DFT results

Within HSE06@PBE, the (11-20) surface of GaAlO3 (space group R-3) (4.9 Å film) is found to have a calculated band gap of 3.62 eV. Measurements on GaAlO3 (alloy, R-3c) find a band gap of 6.45 eV (film, XPS energy-loss onset).
The (010) surface of Ta2O5 (space group Pmmn) (13.1 Å film) was studied in HSE06@PBE, where its calculated band gap equals 2.85 eV. Measurements on Ta2O5 (phase not stated) find a band gap of 4.0 eV (n-type).
The (110) facet of GeSiO4 (space group C222_1, No. 20) (film 15.0 angstroms in thickness) was studied in HSE06@PBE, where its calculated band gap equals 5.89 eV.
Within PBEsol, the (110) facet of TiRhCoAl (space group P4mm, No. 99) (film 8.5 angstroms in thickness) is found to have a calculated band gap of 0.00 eV.
TaNbGeSe (space group P1, No. 1) was studied in WC, where its calculated band gap equals 0.00 eV.
SnGeSe2 (space group Pmn21) was studied in rev-vdW-DF2, where its calculated band gap equals 0.44 eV.
Within GW (G0W0@PBE), Li2KAgF4 (space group I-4, No. 82) is found to have a calculated band gap of 5.77 eV.
Within PBE, VTiTaC3 (space group I4mm, No. 107) is found to have a calculated band gap of 0.00 eV.
A 2D form of MoSeTe (space group P6_3mc, No. 186) (2-layer-thick film) was studied in HSE06@PBE, where its calculated band gap equals 1.23 eV.
A (11-20)-oriented slab of TaN (tantalum nitride) (~9 Å thick, outermost Ta replaced by W) was studied in HSE06, where its calculated band gap equals 0.00 eV.
Within HSE06@PBE, luzonite-type InGa3As4 is found to have a calculated band gap of 0.79 eV. Experiment gives In0.25Ga0.75As (alloy, F-43m) a band gap of 1.18 eV (film, strained on GaAs, optical measurement).
The (11-20) facet of MgZn2S3 (space group R3m, No. 160) (film 5.8 angstroms in thickness) was studied in HSEsol, where its calculated band gap equals 4.02 eV.